First-principles data

rhombohedral MnPdF6 (manganese palladium fluoride) (R-3, No. 148) by HSE06 => maximum phonon frequency ω_max at Γ (HSE06, no NAC) 633 cm^-1, HSE06 integrated intensity of the strongest infrared band 1824 km/mol per formula unit, HSE06 total integrated infrared absorption intensity per unit volume 32.48 km/mol per Å³, fraction of the total IR intensity in the strongest line (HSE06) 54 %, HSE06 frequency of the most intense IR mode 570 cm^-1
tetragonal SrBiSe2F (P4/nmm, No. 129) by HSE06+D3 => maximum phonon frequency ω_max at Γ (HSE06, no NAC) 323 cm^-1, fraction of the total IR intensity in the strongest line (HSE06) 63 %, HSE06 integrated intensity of the strongest infrared band 2095 km/mol per formula unit, HSE06 total integrated infrared absorption intensity per unit volume 27.52 km/mol per Å³
15R-zinc sulphide by HSE06 => maximum phonon frequency ω_max at Γ (HSE06, no NAC) 341 cm^-1, HSE06 integrated intensity of the strongest infrared band 342 km/mol per formula unit, HSE06 total integrated infrared absorption intensity per unit volume 13.83 km/mol per Å³, fraction of the total IR intensity in the strongest line (HSE06) 62 %, HSE06 frequency of the most intense IR mode 272 cm^-1 [measured: ZnS (F-43m): highest zone-centre phonon = 277.5 cm⁻¹ (16 K, Raman scattering)]
cubic CaSc2O4 (calcium scandate) (Fd-3m, No. 227) by HSE06 => maximum phonon frequency ω_max at Γ (HSE06, no NAC) 640 cm^-1, HSE06 integrated intensity of the strongest infrared band 4778 km/mol per formula unit, HSE06 total integrated infrared absorption intensity per unit volume 67.79 km/mol per Å³, fraction of the total IR intensity in the strongest line (HSE06) 76 %, HSE06 frequency of the most intense IR mode 286 cm^-1
trigonal Ti2V4O9 (titanium vanadium oxide) (P-3c1, No. 165) by HSE06 => maximum phonon frequency ω_max at Γ (HSE06, no NAC) 708 cm^-1, HSE06 integrated intensity of the strongest infrared band 7519 km/mol per formula unit, HSE06 total integrated infrared absorption intensity per unit volume 143.49 km/mol per Å³, fraction of the total IR intensity in the strongest line (HSE06) 34 %, HSE06 frequency of the most intense IR mode 443 cm^-1
Fe3Si2O8 (P21/c) by HSE06 => maximum phonon frequency ω_max at Γ (HSE06, no NAC) 1042 cm^-1
elpasolite Cs2KCuF6 by HSE06 => maximum phonon frequency ω_max at Γ (HSE06, no NAC) 492 cm^-1, HSE06 integrated intensity of the strongest infrared band 1081 km/mol per formula unit, HSE06 total integrated infrared absorption intensity per unit volume 9.25 km/mol per Å³, fraction of the total IR intensity in the strongest line (HSE06) 64 %, HSE06 frequency of the most intense IR mode 456 cm^-1
rhombohedral LaCoO3 (lanthanum cobaltite) (R-3c, No. 167) by HSE06 => maximum phonon frequency ω_max at Γ (HSE06, no NAC) 741 cm^-1, HSE06 integrated intensity of the strongest infrared band 1176 km/mol per formula unit, HSE06 total integrated infrared absorption intensity per unit volume 98.88 km/mol per Å³, fraction of the total IR intensity in the strongest line (HSE06) 22 % [measured: highest zone-centre phonon = 677 cm⁻¹ (Raman)]
Ca2TmSbO6 (R-3) by HSE06 => maximum phonon frequency ω_max at Γ (HSE06, no NAC) 762 cm^-1, Raman scattering efficiency of the strongest peak above 50 cm⁻¹ (HSE06) 89.1 10⁻⁹ per cm and steradian, total Raman scattering efficiency above 50 cm⁻¹ (HSE06, LO modes excluded) 205.3 10⁻⁹ per cm and steradian, fraction of the total integrated Raman intensity in the strongest peak (HSE06) 43 %, frequency of the highest-intensity Raman-active mode at the HSE06 level 762 cm^-1
cubic ZrTa2O7 (zirconium tantalum oxide) (Pa-3, No. 205) by HSE06 => maximum phonon frequency ω_max at Γ (HSE06, no NAC) 1023 cm^-1, HSE06 integrated intensity of the strongest infrared band 8986 km/mol per formula unit, HSE06 total integrated infrared absorption intensity per unit volume 72.32 km/mol per Å³, fraction of the total IR intensity in the strongest line (HSE06) 63 %, HSE06 frequency of the most intense IR mode 733 cm^-1
tetragonal HgCd3Te4 (mercury cadmium telluride) (I-42m, No. 121) by HSE06 => maximum phonon frequency ω_max at Γ (HSE06, no NAC) 149 cm^-1, HSE06 integrated intensity of the strongest infrared band 457 km/mol per formula unit, HSE06 total integrated infrared absorption intensity per unit volume 3.74 km/mol per Å³, fraction of the total IR intensity in the strongest line (HSE06) 43 %, HSE06 frequency of the most intense IR mode 128 cm^-1
orthorhombic BaAu2SiS4 (I222, No. 23) by HSE06 => maximum phonon frequency ω_max at Γ (HSE06, no NAC) 512 cm^-1, dS/dΩ of the strongest Raman line within 150–450 cm⁻¹ (HSE06) 593.3 10⁻⁹ per cm and steradian, HSE06 Raman efficiency summed over all non-longitudinal modes between 150 and 450 cm⁻¹ 1197.6 10⁻⁹ per cm and steradian, area of the most intense Raman band in the 150–450 cm⁻¹ range as a percentage of the full-spectrum area (HSE06) 39 %, wavenumber of the most intense Raman band in the 150–450 cm⁻¹ region at the HSE06 level 322 cm^-1
α-germanium selenide (Pnma, No. 62) by HSE06+D3 => maximum phonon frequency ω_max at Γ (HSE06, no NAC) 239 cm^-1, fraction of the total IR intensity in the strongest line (HSE06) 40 %, HSE06 integrated intensity of the strongest infrared band 250 km/mol per formula unit, HSE06 total integrated infrared absorption intensity per unit volume 13.61 km/mol per Å³, HSE06 frequency of the most intense IR mode 165 cm^-1 [measured: GeSe (gamma, hexagonal layered, P63mc): highest zone-centre phonon = 269 cm⁻¹ (Raman spectroscopy)]